Task: estimate the r2SCAN+U result for NpRb2O4 (space group I4/mmm) (temperature: 300).
Answer: r2SCAN+U BTE 4ph share of heat-carrying phonon scattering at room temperature 14.0 % and phonon mean free path at 50% cumulative lattice thermal conductivity at room temperature (BTE, r2SCAN+U) 9.3 nm

Task: estimate the r2SCAN+U result for α-trititanium pentoxide.
Answer: ΔHf -3.21 eV/atom
In the lab, Ti3O5 (C2/m) shows a formation enthalpy of -2461 kJ/mol.

Task: estimate the r2SCAN, at 300 K with vibrations result for GaBeBO4 (space group I-4).
Answer: r2SCAN volume at room temperature including vibrational effects 8.71 Å^3/atom

Task: estimate the r2SCAN+rVV10 result for the (201) surface plane of PdRb6Ge4Cl24 (space group C2/m).
Answer: surface formation energy 0.14 J/m^2

Task: estimate the DFT-r2SCAN result for Sn4CuNi3Hf4 (space group P-43m).
Answer: shear elastic modulus 81 GPa and modulus of elasticity 202 GPa

Q: What does DFT-r2SCAN give for Nb2Zr2C3O (space group R-3m)?
A: The ΔHf is -1.29 eV/atom.

Task: estimate the DFT-r2SCAN result for ScCa3Ge4 (space group Pmm2).
Answer: density 4.11 g cm⁻³, energy above the convex hull of competing phases 70 meV per atom, cohesive energy (E_coh) 3.95 eV/atom and electronic density of states at the Fermi level N(EF) 0.44 per eV per atom

Q: What does DFT-r2SCAN give for K2AuP (space group Cmcm)?
A: The average volume per atom is 28.0 Å^3/atom.
Experimentally, it has a volume of 27.90 Å³/atom (diffraction).

Task: estimate the DFT-r2SCAN result for L12 Pt3Hf (space group Pm-3m).
Answer: average volume per atom 16.1 Å^3/atom
Measurements on Pt3Hf (P63/mmc) find a volume of 15.83 Å³/atom (diffraction).

Task: estimate the DFT-r2SCAN result for SnO2 (tin dioxide) (space group Pbca).
Answer: bulk modulus K 182 GPa
In experiments on SnO2 (cassiterite (rutile structure), P42/mnm), the bulk modulus is 212.3 GPa (298 K, adiabatic).

Q: What does DFT-HSE06 give for Bi2SnMg4Ca (space group R-3m)?
A: The theoretical energy band gap is 0.83 eV.

Task: estimate the r2SCAN linear response result for Ni8Cu (space group I4/mmm) (transition: Curie).
Answer: mean-field Curie temperature from linear-response theory 792 K, Curie-Weiss temperature from linear response 791 K and linear-response magnon bandwidth W 906 meV